Calculated properties

r²SCAN predicts that tetragonal Fe3 Pd4 Pt1 (space group I4/mmm) (same cell size and shape as Fe3Co4Pt) has a density of states within about 0.2 eV of the Fermi level of 0.719 states/eV per atom, a spin polarisation near the Fermi level of -63.12 % and a largest spin moment on one atom of 3.199 μB.
CHGNet 0.3.0 (machine-learned potential) gives rhombohedral Ge1 Hf1 O4 (space group R-3m) a volume of 10.2 Å³/atom. Experiment gives Ge1 Hf1 O4 (I41/a) a volume of 10.34 Å³/atom (diffraction).
LDA gives Si-I a Poisson's ratio (Hill average) of 0.228, a Vickers hardness (empirical estimate) of 9.275 GPa, a longitudinal speed of sound in a polycrystal of 8.647 km/s, a transverse speed of sound in a polycrystal of 5.130 km/s and an elastic Debye temperature of 623.3 K. In experiments on it, the Poisson's ratio is 0.22 (298 K), the Vickers hardness is 12 GPa, the longitudinal speed of sound is 9050 m/s (average value), the transverse speed of sound is 5.32 km/s (298 K, quasi-isotropic) and the Debye temperature is 658 K (diamond).
PET-OMat-S+D3(BJ) (machine-learned potential) predicts that monoclinic Cd4 Mn2 Se3 Te3 (space group Pm) (-2.4% isotropic strain within the (001) plane) has an energy relative to the unstrained cell of 7.680 meV/atom and a mean in-plane stress, positive in tension of -1.699 GPa.
PBE+D3(BJ) gives wurtzite AlAs (space group P63mc) a volume of 22.8 Å³/atom. Measurements on AlAs (F-43m) find a volume of 22.67 Å³/atom (diffraction).
MACE-MPA-0 (machine-learned potential) gives rhombohedral H1 Li1 O6 Ta2 (space group R3) a volume of 9.9 Å³/atom.
GLLB-SC gives MgZn2Te3 (space group Cm) (+3% uniaxial strain along [100]) a calculated smallest direct gap of 2.037 eV.
r2SCAN+D3(BJ) gives zinc-blende GaN (P = 4.5 GPa) a volume of 11.4 Å³/atom. Experimentally, GaN (P63mc) at ambient pressure has a volume of 11.52 Å³/atom (diffraction).
GGA-PBE predicts that In2AlSbAs2 (space group Cm) has a volume of 29.5 Å³/atom.
PBE+D3(BJ) predicts that WMoS3Te (space group P3m1) (-3% biaxial strain in the (0001) plane) has a lowest optical phonon at the zone centre (negative if imaginary) of 36.40 cm⁻¹.
r²SCAN predicts that monoclinic Al4 Ge1 O8 (space group C2/m) has a mean distance from the Al site to its first shell of neighbours of 1.857 Å.
PW91 gives BaSrTi2O6 (space group Amm2) (remark: doubtful) a hole mass (harmonic mean over directions) of 1.171 m_e.
rev-vdW-DF2 predicts that anatase-type ZrO2 (space group I41/amd) has a volume of 14.6 Å³/atom. Experiment gives ZrO2 (P21/c) a volume of 11.70 Å³/atom (diffraction).
GGA-PBE gives GeSi2O6 (space group C222) (at 3 GPa) a calculated band gap of 4.78 eV.
GGA-PBE predicts that tetragonal Cl3 P1 Sc2 (space group P4/mmm) (same cell size and shape as Sc2PBr3) has a mean distance to the nearest neighbour of 2.670 Å and a mean distance from the Cl site to its first shell of neighbours of 2.675 Å.
EAM (force field) predicts that trigonal Co1 Cu2 Ni1 (space group P3m1) (-1% isotropic strain within the (0001) plane) has a volume of 11.3 Å³/atom.
MACE-MPA-0 (machine-learned potential) predicts that tetragonal Ba2 Fe1 Nb1 O6 (space group P4/mmm) has a volume of 14.0 Å³/atom.
r²SCAN predicts that rhombohedral Cr1 K1 S2 (space group R-3m) has a calculated band gap of 1.85 eV.
r²SCAN predicts that trigonal Cd5 Hg1 Te6 (space group P3m1) has a calculated smallest direct gap of 0.595 eV.
GGA-PBE gives tetragonal Co2 Fe1 Ni1 (space group P4/mmm) (ε_[100] = -1%, uniaxial) a calculated band gap of 0.00 eV.
PBE+D3(BJ) gives monoclinic La1 Te4 V1 (space group P2/m) a density of states within about 0.2 eV of the Fermi level of 0.769 states/eV per atom, a spin polarisation near the Fermi level of 52.37 % and a largest spin moment on one atom of 1.495 μB.
PBE+D3 gives rhombohedral In1 Se1 (space group R3m) a lowest optical phonon at the zone centre (negative if imaginary) of 40.10 cm⁻¹.
GGA-PBEsol gives hexagonal B1 Si1 W2 (space group P-6m2) (remark: without LO-TO splitting) a highest zone-center phonon frequency of 699 cm-1.
LDA predicts that orthorhombic Ge1 O7 Sc2 Zr1 (space group Cmc21) has a calculated smallest direct gap of 1.750 eV.
r²SCAN gives Ti3WSi8 (space group Amm2) a density of states within about 0.4 eV of the Fermi level of 0.376 states/eV per atom.
GGA-PBE gives rhombohedral Al1 Lu1 O3 (space group R32) (same cell size and shape as InAlO3) a mean distance to the nearest neighbour of 1.993 Å and a mean distance from the Lu site to its 6 nearest neighbours of 2.201 Å.
MACE-MPA-0 (machine-learned potential) predicts that monoclinic Ge1 Si3 (space group Pm) (-3% isotropic strain within the (001) plane) has a volume of 20.2 Å³/atom.
r2SCAN+D4 gives trigonal Ga4 S1 Se2 Te1 (space group P3m1) (-3.6% isotropic strain within the (0001) plane) (remark: without LO-TO splitting) a highest zone-center phonon frequency of 342 cm-1.
GGA-PBEsol gives orthorhombic Hf2 N3 Ti1 (space group Immm) (+1.6% isotropic strain within the (001) plane) a calculated band gap of 0.00 eV.
LDA predicts that hexagonal C1 Na6 Se1 (space group P-6m2) (remark: doubtful: it includes the strain energy of another functional's geometry) has a formation energy of 0.13 eV/atom.
LDA gives cubic perovskite CsSnBr3 a longitudinal speed of sound in a polycrystal of 3.129 km/s, a transverse speed of sound in a polycrystal of 1.511 km/s and an elastic Debye temperature of 152.9 K.
SCAN gives orthorhombic Ag5 In1 Sn2 (space group Pmm2) (P = 2 GPa) a calculated band gap of 0.00 eV.